DFT results

We ran WC on B2 PdCu [Pm-3m] and found that its N(E) within ~0.2 eV of EF is 0.983 states/eV per atom and its average Fermi velocity is 3.053 10⁵ m/s.
We ran r2SCAN on tetragonal Ta5Mn4Fe [P4/mmm] and found that its C13 is 141.3 GPa, its C33 is 451.6 GPa, its C44 is 94.05 GPa, its largest local spin magnetic moment μ_spin is 1.401 Bohr magnetons, its Poisson's ratio (Voigt–Reuss–Hill average) is 0.296 and its polycrystalline longitudinal sound velocity is 5.381 km/s.
When tetragonal ordered Mg0.2Zn0.8S0.2Se0.8 [I-4m2] is calculated with PBEsol (remark: without LO-TO splitting), the highest Γ-point phonon frequency is 342 1/cm.
When monoclinic LiScTaCoCu2Al3 [Pm] is calculated with HSE06, the computed energy band gap is 0.00 eV.
When trigonal GaAlNAs [P3m1] is calculated with RPA@r²SCAN, the formation enthalpy is -0.32 eV/atom.
We ran r²SCAN+D3(BJ) on C6H8B2Se4 [P-1] and found that its cell volume per atom is 14.0 Å³ per atom.
When trigonal Ni2CoAl3 [P3m1] is calculated with MACE-MPA-0 (machine-learned potential), the bulk modulus K is 136 GPa.
We ran mBEEF on rhombohedral TiInBr6 [R-3] (remark: doubtful: it includes the strain energy of another functional's geometry) and found that its formation enthalpy is -1.11 eV/atom.
When rhombohedral H4SnNI3 [R3] is calculated with PBEsol, the cell volume per atom is 25.2 Å³ per atom.
We ran HSE03 on K4ThSe4 [C2/m] and found that its cell volume per atom is 37.5 Å³ per atom.
When tetragonal Li4NpO5 [I4/m] is calculated with BEEF-vdW, the cell volume per atom is 10.1 Å³ per atom.
When rhombohedral HfTi3C3Si [R3m] is calculated with SOGGA, the N(E) within ~0.2 eV of EF is 0.289 states/eV per atom.
When C22H14N2O2S (C2/c) is measured, the volume is 10.67 Å³/atom (293 K, diffraction). We ran r²SCAN+D3(BJ) on monoclinic C22H14N2O2S [C2/c] and found that its cell volume per atom is 10.3 Å³ per atom.
When tetragonal FeNiCu2 [P4mm] is calculated with LDA, the cell volume per atom is 10.6 Å³ per atom.
When hexagonal MgPtO3 [P6322] is calculated with HSE06, the computed smallest direct gap is 3.908 eV.
When tetragonal divanadium carbide [I4/mcm] is calculated with LAK, the N(E) within ~0.2 eV of EF is 0.439 states/eV per atom.